First-principles data

PBE0 predicts that tetragonal BeCaO4Zn2 in I-42m, no. 121 has a calculated lowest direct band-gap energy E_dir of 4.636 eV, a G_H of 40.38 GPa, a VRH Young's modulus of 107.7 GPa, a C11 of 269.9 GPa, a C12 of 108.8 GPa and a C13 of 121.9 GPa.

DSH gives tetragonal LuOBr (lutetium oxybromide) in P4/nmm, no. 129 (at the lattice parameters of LaOBr) a calculated lowest direct band-gap energy E_dir of 5.341 eV.

HISS predicts that monoclinic ordered CuScSe0.5S0.5Te in C2, no. 5 has a calculated lowest direct band-gap energy E_dir of 1.271 eV and a harmonic mean of the directional hole effective masses of 0.324 m0.

B3LYP predicts that tetragonal Ge2Si3Sn in I-4m2, no. 119 ([001] axis strained by +2.4%, remaining dimensions unchanged) has a calculated lowest direct band-gap energy E_dir of 1.372 eV.

HISS gives triclinic BiFS3Se2 in P1, no. 1 a calculated lowest direct band-gap energy E_dir of 1.117 eV.

HSEsol gives rhombohedral Bi2O6PbTi in R3, no. 146 a calculated lowest direct band-gap energy E_dir of 3.375 eV.

DFT-PBEsol gives alpha-BaO8P2Zr in C2/m, no. 12 a calculated lowest direct band-gap energy E_dir of 4.432 eV.

hybrid DFT (HSE06) gives trigonal AsMg2SbSr in P3m1, no. 156 a calculated lowest direct band-gap energy E_dir of 1.600 eV.

HISS gives triclinic As3Ba4BiO10 in P1, no. 1 (at the lattice parameters of Ba4BiSb3O10) a calculated lowest direct band-gap energy E_dir of 3.998 eV.

SCAN gives tetragonal ordered Sc0.5Al0.5N in P4/mmm, no. 123 (+1.2% isotropic strain within the (001) plane) a calculated lowest direct band-gap energy E_dir of 1.165 eV.

hybrid DFT (HSE06) gives Zn4Se3Te in Pmm2 (+1.8% shear strain between [100] and [001]) a calculated lowest direct band-gap energy E_dir of 2.191 eV.

hybrid DFT (HSE06) gives tetragonal ordered Cs0.5Rb0.5CaBi in P4mm, no. 99 a calculated lowest direct band-gap energy E_dir of 1.580 eV and a harmonic mean of the directional hole effective masses of 1.958 m0.

DFT (LDA) predicts that GaSCl in R3m has a calculated lowest direct band-gap energy E_dir of 2.328 eV.

GW (G₀W₀@PBEsol) predicts that tetragonal ordered Sr0.8Ba0.2S in I4/mmm, no. 139 has a calculated lowest direct band-gap energy E_dir of 3.752 eV.

DFT-PBEsol predicts that K2NiF4-type Rb2ZnF4 in I4/mmm has a calculated lowest direct band-gap energy E_dir of 5.543 eV.

DFT-PBEsol gives Cu2GaAlTe4 in I-4 a calculated lowest direct band-gap energy E_dir of 0.673 eV. Experiment gives Cu2GaAlTe4 (alloy, I-42d) a band gap of 1.45 eV (nanostructure).

DFT-PBEsol gives Ruddlesden–Popper Sr3Ti2O7 in I4/mmm (+0.75% shear strain between [100] and [001]) a calculated lowest direct band-gap energy E_dir of 2.171 eV.

mBJ gives γ-tellurium dioxide in P212121, no. 19 (sheared by +4.5% between the [010] and [001] axes) a calculated lowest direct band-gap energy E_dir of 4.145 eV. When unstrained TeO2 (alpha-TeO2 (paratellurite), P41212) is measured, the smallest direct gap is 3.79 eV (powder, diffuse reflectance spectroscopy).

DFT (LDA) gives orthorhombic ordered AlP0.5Sb0.5 in Pmc21, no. 26 (+0.5% isotropic strain within the (001) plane) a calculated lowest direct band-gap energy E_dir of 0.778 eV.

hybrid DFT (HSE06) predicts that rhombohedral As2PbTe4 in R-3m, no. 166 has a calculated lowest direct band-gap energy E_dir of 0.911 eV.

hybrid DFT (HSE06) predicts that Sc3AlN4 in Pm-3m (at 8 GPa) has a calculated lowest direct band-gap energy E_dir of 1.379 eV.

GLLB-SC predicts that zinc-blende InP in F-43m (-1% biaxial strain in the (110) plane) has a calculated lowest direct band-gap energy E_dir of 1.410 eV. Experiment gives unstrained InP (zinc blende, F-43m) a band gap of 1.34 eV (300 K).

DFT-PBEsol gives tetragonal GeSi2 in I41/amd, no. 141 a calculated lowest direct band-gap energy E_dir of 0.364 eV.

evGW@r2SCAN predicts that tetragonal ordered Rb2Se0.5Te0.5 in P4/mmm, no. 123 has a calculated lowest direct band-gap energy E_dir of 4.067 eV.